According to revPBE, beta-tungsten silicide (ε_biax = -4.5% in the (0001) plane) has a volume of 12.9 Å³/atom. Experiment gives unstrained WSi2 (I4/mmm) a volume of 13.48 Å³/atom (diffraction).
According to PET-OMAD-S (machine-learned potential), Li2VNbO6 (R3) has an elastic constant C44 of 37.90 GPa, a Poisson's ratio (Hill average) of 0.293, a longitudinal speed of sound in a polycrystal of 6.424 km/s, a transverse speed of sound in a polycrystal of 3.476 km/s and an elastic Debye temperature of 537.4 K.
According to DFT-PBE, HfZrGe2O8 (#82) (ε_biax = +2% in the (100) plane) has a lattice constant c of 10.86 Å, a density of 6.848 g/cm³, a mean distance to the nearest neighbour of 1.867 Å, a shortest distance from Ge to its first shell of neighbours of 1.809 Å, a longest distance from Ge to its first shell of neighbours of 1.817 Å and a strain normal to the (100) plane of -1.520 %.
At the DFT-PBEsol level, Pb6S5Se (#12) (pressure: 4 GPa) shows a volume of 24.6 Å³/atom.
According to MS2, Cs2AlGaS4 (#5) (ε_biax = -1.2% in the (001) plane) has a mean electron mass of 0.44 m_e.
According to DFT-PBEsol, ordered Zr0.5Ti0.5O2 (#12) (ε_biax = -0.75% in the (010) plane) has an energy relative to the unstrained cell of 1.548 meV/atom and a mean in-plane stress, positive in tension of -2.549 GPa.
At the DFT (r2SCAN) level, a sheet of MnCuSSe (remark: not the ground state; doubtful) shows a work function of 5.34 eV.
At the PET-OMAD-S (machine-learned potential) level, NbZr3O8 (#139) shows a volume of 10.6 Å³/atom.
At the HSE06@PBE level, a free-standing 2D crystal of MoSeTe (+2.4% in-plane uniaxial strain perpendicular to the shortest lattice vector) shows a calculated band gap of 1.50 eV.
At the PET-OMat-S (machine-learned potential) level, a sheet of TiGePTe2 (+2% biaxial strain in its plane) shows an energy relative to the unstrained cell of 4.909 meV/atom and a mean in-plane stress, positive in tension of 1.573 N/m.
According to DFT-PBE, AgBiSeTe (#160) has a hole mass (harmonic mean over directions) of 0.259 m_e.
According to GFN1-xTB (tight binding), Si5C3Ge2 (#119) (pressure: 1.5 GPa) has a volume of 15.0 Å³/atom.